{"compound": "orthorhombic CaSiPAs", "space_group": "No. 24", "method": "PET-OMAD-S (machine-learned potential)", "V/N [Å³/atom]": 22}
{"compound": "monoclinic SnPbGe3Si3", "space_group": "No. 6", "system": "ε_biax = +0.8% in the (001) plane", "method": "WC", "V/N [Å³/atom]": 25}
{"compound": "monoclinic Mg2HgSeTe2", "space_group": "No. 8", "method": "MACE-MPA-0 (machine-learned potential)", "V/N [Å³/atom]": 33}
{"compound": "Ti6Nb4CoPd", "space_group": "I4/mmm", "method": "r²SCAN", "V/N [Å³/atom]": 16}
{"compound": "AlB2N2P", "space_group": "I-4m2", "system": "at 5 GPa", "method": "LDA", "V/N [Å³/atom]": 9}
{"compound": "tetragonal K2ZnO2", "space_group": "No. 139", "method": "HSE06", "V/N [Å³/atom]": 21}
{"compound": "rhombohedral Zr2InN", "space_group": "No. 160", "method": "r2SCAN+SOC", "V/N [Å³/atom]": 17}
{"compound": "rhombohedral Ti5Si", "space_group": "No. 155", "method": "WC", "V/N [Å³/atom]": 16}
{"compound": "triclinic ordered Si0.625Ge0.375", "space_group": "No. 1", "method": "HSE06", "V/N [Å³/atom]": 19}
{"compound": "rhombohedral Ta3C2", "space_group": "No. 167", "method": "PET-OMAD-S (machine-learned potential)", "V/N [Å³/atom]": 13}
{"compound": "trigonal RbHgAlF6", "space_group": "No. 149", "method": "HSE06", "V/N [Å³/atom]": 18}
{"compound": "hexagonal AgCuAl", "space_group": "No. 187", "method": "GGA-PBEsol", "V/N [Å³/atom]": 14}
{"compound": "orthorhombic CaMgSn2O6", "space_group": "No. 44", "method": "SevenNet-0+D3(BJ) (machine-learned potential)", "V/N [Å³/atom]": 12}
{"compound": "trigonal HgSnSe", "space_group": "No. 156", "method": "GGA-PBEsol", "V/N [Å³/atom]": 26}
{"compound": "orthorhombic GeSi5", "space_group": "No. 36", "method": "GGA-PBEsol", "V/N [Å³/atom]": 22}
{"compound": "VRu2Zn", "space_group": "P4/mmm", "system": "at 12 GPa", "method": "HSE06", "V/N [Å³/atom]": 13}
{"compound": "Sr2HfO4", "space_group": "Pbam", "system": "-3% biaxial strain in the (001) plane", "method": "r²SCAN", "V/N [Å³/atom]": 14}
{"compound": "rhombohedral MgGeS3", "space_group": "No. 148", "method": "MACE-MPA-0 (machine-learned potential)", "V/N [Å³/atom]": 19}
{"compound": "orthorhombic BaMgGa3", "space_group": "No. 22", "method": "PET-OMAD-S (machine-learned potential)", "V/N [Å³/atom]": 23}
{"compound": "tetragonal CoPt4Ni", "space_group": "No. 123", "system": "uniaxially strained by +1.5% along [100]", "method": "HSE06", "V/N [Å³/atom]": 14}
{"compound": "CdSe", "space_group": "P3121", "method": "Stillinger-Weber (force field)", "V/N [Å³/atom]": 27, "observed": "CdSe (P63mc): volume = 28.05 Å³/atom (diffraction)"}
{"compound": "monoclinic YNbO4", "space_group": "No. 13", "method": "LDA", "V/N [Å³/atom]": 12, "observed": "YNbO4 (C2/c): volume = 12.36 Å³/atom (diffraction)"}
{"compound": "CaF2-type NiSi2", "method": "r²SCAN", "V/N [Å³/atom]": 13, "observed": "volume = 13.17 Å³/atom (diffraction)"}
{"compound": "tetragonal ZnAl4Si", "space_group": "No. 141", "method": "SevenNet-0 (machine-learned potential)", "V/N [Å³/atom]": 18}